Rb₂Ag₂F₉ [Cm, #8]; r2SCAN meta-GGA; theoretical electronic band gap: 1.1 eV
SrCoRh₂O₆ [P312, #149]; r2SCAN+U (remark: the magnetic order is undecided); maximum magnetic moment on an individual atom: 0.35 μB; magnetisation μ_0M: 0.00 T; magnitude of the spin polarization at the Fermi level: 0.0 %; FM stabilisation energy against the most favourable competing order: -1 meV per magnetic atom
EuSn(BO₃)₂ [R3̄, #148]; r2SCAN meta-GGA; atomic volume: 12 A^3/atom
AgMnCl₃ [R3c, #161]; r2SCAN+rVV10; heat of formation: -1.3 eV/atom
Cs₂ZnBrCl₃ [Pnma, #62]; HSEsol; theoretical E_g (direct): 5.76 eV; mass density: 3.65 g/cc
AgCuF₄ [P2₁/c, #14]; r2SCAN meta-GGA; maximum magnetic moment on an individual atom: 0.68 μB; magnetisation μ_0M: 0.00 T; FM stabilisation energy against the most favourable competing order: -30 meV per magnetic atom
SbOF₃ [I4̄3m, #217]; r2SCAN+D4; atomic volume: 14 A^3/atom
NiPt₆Cu [Fm3̄m, #225]; r2SCAN meta-GGA; atomic volume: 14 A^3/atom
VCr₂Si₆ [I4/mmm, #139]; DFT (PBE); net magnetization: 0.0 μB per atom
Rb₃VO₃Se [R3c, #161]; r2SCAN+rVV10; net magnetization: 0.0 μB per atom
YbPt [Pm-3m]; r2SCAN meta-GGA; theoretical electronic band gap: 0.0 eV
K₂HfCl₆ [Fm3̄m, #225]; HSEsol; net magnetization: 0.0 μB per atom
LiAgCu2Se2 [P4mm]; r2SCAN meta-GGA; net magnetization: 0.0 μB per atom
Rb₂Al₂Se₃S [C2/c, #15]; HSEsol; heat of formation: -1.3 eV/atom
PrAcI₆ [P6̄, #174]; r2SCAN+rVV10; mass density: 5.80 g/cc; energy above the lowest-energy combination of other phases: 20 meV per atom
B2 PdAl, no spin; DFT (PBE); heat of formation: -0.9 eV/atom; vs observed: PdAl (phase not stated): formation enthalpy -185 kJ/mol
MnSiN2 [Pna21]; DFT (PBE); heat of formation: -0.7 eV/atom
NaMn₂O₄ [Pm, #6]; r2SCAN+U; heat of formation: -1.9 eV/atom
NaTl [P6₃/mmc, #194]; r2SCAN meta-GGA; net magnetization: 0.0 μB per atom
BiSbTeSe₂ [R3m, #160]; a Pourbaix diagram (r2SCAN+D4, with tabulated energies of ions and oxides); worst-case fractional loss of atoms except O and H by dissolution or volatilisation at pH 1 for potentials from −0.7 to 0.7 V: 80 %; PBR based on oxygen-containing solid products at the largest decomposition driving force (pH 1, −0.7 to 0.7 V): 0.5; max. ΔG_pbx (pH 1, −0.7 to 0.7 V): 0.85 eV/atom
NaPt₃B [P6/mmm, #191]; r2SCAN meta-GGA; modulus of rigidity: 42 GPa; modulus of elasticity in tension: 116 GPa
Sr₂LaCu₆ [P6/mmm, #191]; r2SCAN meta-GGA; theoretical electronic band gap: 0.0 eV
hexagonal La₂O₂S; DFT (PBE); modulus of rigidity: 49.2 GPa; modulus of elasticity in tension: 126 GPa
ZnB₂O₄ [P2₁/c, #14]; r2SCAN meta-GGA; net magnetization: 0.0 μB per atom
BaMg(CO₃)₂ [R3̄, #148]; r2SCAN meta-GGA; atomic volume: 12 A^3/atom; vs observed: BaMg(CO3)2 (R32): volume 12.19 Å³/atom (diffraction)
XeF₂ [I4/mmm, #139]; r2SCAN+D4; theoretical E_g (direct): 3.25 eV
P4O8 [C2/c]; r2SCAN meta-GGA; mass density: 2.42 g/cc; energy above the lowest-energy combination of other phases: 65 meV per atom; cohesive energy E_c: 4.93 eV/atom; vs observed: P2O4 (phase not stated): density 2.54 g/cm³ (molecular formula P4O8)
Th(AsO₄)Cl [C2/m, #12]; r2SCAN meta-GGA; atomic volume: 17 A^3/atom
Hf₃BiN [Pm3̄m, #221]; DFT (PBE); net magnetization: 0.0 μB per atom
Ti₄V₃C₂N₅ [I4/mmm, #139]; r2SCAN meta-GGA; heat of formation: -1.4 eV/atom
Sr2Cu2PdO4Cl2 [I4/mmm]; r2SCAN+rVV10; maximum magnetic moment on an individual atom: 0.53 μB; magnetisation μ_0M: 0.00 T; FM stabilisation energy against the most favourable competing order: -98 meV per magnetic atom
RbBiF₆ [R3̄, #148]; r2SCAN meta-GGA; theoretical electronic band gap: 3.9 eV